Computed values

Q: What does LDA give for B6As5Sb [Pm] (-3% biaxial strain in the (100) plane)?
A: The calculated smallest valence-to-conduction band gap at the same k-point is 0.979 eV.

Task: estimate the M06-SX result for CdBe4S3Te2 [Imm2] (+2.25% shear strain between [001] and [100]).
Answer: calculated smallest valence-to-conduction band gap at the same k-point 2.205 eV

Task: estimate the GW (G0W0 from HSE06) result for SiCl4 [I-43m, #217] (pressurized to 0.5 GPa).
Answer: calculated smallest valence-to-conduction band gap at the same k-point 10.18 eV

Task: estimate the r²SCAN result for TlPbI2Br [Pmmm, #47] (pressurized to 0.5 GPa).
Answer: calculated smallest valence-to-conduction band gap at the same k-point 1.778 eV

Task: estimate the PBE0 result for Ag3PO4 [P-43n] (+1.5% biaxial strain in the (001) plane).
Answer: calculated smallest valence-to-conduction band gap at the same k-point 2.609 eV and median of the energy distribution of optical transitions 10.91 eV

Q: What does HSE give for Sc2STe2 [R-3m]?
A: The calculated smallest valence-to-conduction band gap at the same k-point is 1.530 eV.

Task: estimate the evGW0@PBEsol result for Be3ZnS2Te2 [P3m1, #156].
Answer: calculated smallest valence-to-conduction band gap at the same k-point 1.952 eV

Q: What does optB88-vdW give for ordered Hf0.75Zr0.25O2 [P-4m2, #115] (biaxial ε∥ = -1%, (110) plane)?
A: The calculated smallest valence-to-conduction band gap at the same k-point is 4.205 eV.

Q: What does r²SCAN give for Cd3MgSSe3 [P3m1]?
A: The calculated smallest valence-to-conduction band gap at the same k-point is 1.443 eV.

Task: estimate the r²SCAN result for ordered Cd0.5Zn0.5Te [Pm, #6].
Answer: calculated smallest valence-to-conduction band gap at the same k-point 1.370 eV

Q: What does AM05 give for RbO3I [R3m, #160]?
A: The calculated smallest valence-to-conduction band gap at the same k-point is 2.848 eV.
Measurements on it find an optical gap of 4.0 eV (at an unstated temperature).

Task: estimate the HSE06+D3(BJ) result for C2As2F12N2Te4 [P2_1/c, #14] (pressurized to 4 GPa).
Answer: calculated smallest valence-to-conduction band gap at the same k-point 1.991 eV

Task: estimate the GW (G0W0 from HSE06) result for ordered K0.5Na0.5Zn0.5Cd0.5Sb0.5As0.5 [P3m1, #156].
Answer: calculated smallest valence-to-conduction band gap at the same k-point 0.975 eV and median of the energy distribution of optical transitions 3.769 eV

Q: What does B3LYP give for PbCd3SeTe3 [Pmm2, #25] (biaxial ε∥ = -0.5%, (001) plane)?
A: The calculated smallest valence-to-conduction band gap at the same k-point is 2.622 eV.

Q: What does HSE give for MgGa2HfN4 [P2/m, #10] (using the MgSc2HfN4 cell parameters)?
A: The calculated smallest valence-to-conduction band gap at the same k-point is 2.647 eV and the median of the energy distribution of optical transitions is 6.869 eV.

Q: What does r2SCANh give for Ba2Bi2O5 [P2_1/c, #14] (pressurized to 1.5 GPa)?
A: The calculated smallest valence-to-conduction band gap at the same k-point is 2.958 eV.